monoclinic Ca5As4P4 [C2/m], S-on-As substitution, 1 out of 8 / HSE06 hybrid DFT / theoretical largest energy gap near the Fermi level: 0.617 eV / theoretical energy gap between occupied and unoccupied states: 0.000 eV
trigonal Ca2TeCl2 [P-3m1] / r2SCAN meta-GGA / theoretical largest energy gap near the Fermi level: 3.073 eV / theoretical energy gap between occupied and unoccupied states: 3.073 eV
rhombohedral yttrium oxide chloride [R-3m], Te-on-Cl substitution, 1 out of 8 / r2SCAN+D3(BJ) / theoretical largest energy gap near the Fermi level: 2.461 eV / theoretical energy gap between occupied and unoccupied states: 0.000 eV
Na2CdSTe [P3m1], N substituting for S, 25% N / r2SCAN+rVV10 / theoretical largest energy gap near the Fermi level: 0.956 eV / theoretical energy gap between occupied and unoccupied states: 0.956 eV
defect chalcopyrite zinc selenogallate [I-4] / DD-RSH-CAM / theoretical largest energy gap near the Fermi level: 2.872 eV / theoretical energy gap between occupied and unoccupied states: 2.872 eV [experimental value: band gap 2.2 eV (defect chalcopyrite, 298 K, approximate)]
monoclinic ZnHg3Cd4S8 [Pm], neutral Hg-on-Cd antisite (site 3 of 4), simulation box of 32 atoms / r2SCAN meta-GGA / theoretical largest energy gap near the Fermi level: 0.741 eV / theoretical energy gap between occupied and unoccupied states: 0.741 eV
hexagonal bromide of Millon's base [P63/mmc], Se-on-Br substitution (6-fold site), 1 out of 8 / r2SCAN+rVV10 / theoretical largest energy gap near the Fermi level: 0.349 eV / theoretical energy gap between occupied and unoccupied states: 0.349 eV
tetragonal AgCsCl2 / HLE17 / theoretical largest energy gap near the Fermi level: 3.968 eV / theoretical energy gap between occupied and unoccupied states: 3.968 eV [experimental value: AgCsCl2 (Cmcm): optical gap 4.38 eV (powder, indirect, microcrystals grown with NaCl additive (Na/Ag = 0.5), Tauc plot)]
monoclinic Zn3Mn3Ba3Se8S [C2/m], pair in the close arrangement / HSE06 hybrid DFT (remark: not the ground state) / theoretical largest energy gap near the Fermi level: 2.120 eV / theoretical energy gap between occupied and unoccupied states: 2.120 eV / net spin magnetisation per cell: 30 Bohr magnetons / largest local magnetic moment (spin contribution): 4.673 Bohr magnetons / pair association energy (negative favors association): -0.016 eV
orthorhombic AlGa5P3Sb3 [Pmm2], neutral Al-on-P antisite (site 3 of 3), simulation box of 24 atoms / DFT (PBEsol) / theoretical largest energy gap near the Fermi level: 0.228 eV / theoretical energy gap between occupied and unoccupied states: 0.000 eV
CuSiO3 [Pmma], Sc substituting for Cu, 25% Sc / r2SCAN+D3(BJ)+SOC (remark: not the ground state; doubtful: the moment doesn't fit the electron count, so bands are partly filled on this k-mesh) / theoretical largest energy gap near the Fermi level: 1.318 eV / theoretical energy gap between occupied and unoccupied states: 0.000 eV [experimental value: undoped CuSiO3 (dehydrated dioptase, R-3): band gap 3.52 eV (powder, 300 K, UV-VIS reflectance)]
rhombohedral SrBaTe2 [R-3m] / WC / theoretical largest energy gap near the Fermi level: 2.004 eV / theoretical energy gap between occupied and unoccupied states: 2.004 eV